Calculated properties

PBE0-1/3 gives orthorhombic Cu4InGaAl2S8 (No. 38) (+2% uniaxial strain along [100], other dimensions held) a theoretical energy band gap of 3.22 eV.
DFT (LDA) predicts that trigonal InAl5As3Bi3 (No. 156) (on the lattice of InAl5As3Sb3) has a theoretical energy band gap of 0.00 eV.
DD-r2SCANH gives orthorhombic K2Li4SbAs (No. 25) (+1.5% biaxial strain in the (001) plane) a theoretical energy band gap of 1.83 eV.
When GaAlO3 (alloy, R-3c) is measured, the band gap is 6.45 eV (film, XPS energy-loss onset). DFT-HSE06 gives orthorhombic GaAlO3 (No. 63) a theoretical energy band gap of 4.59 eV.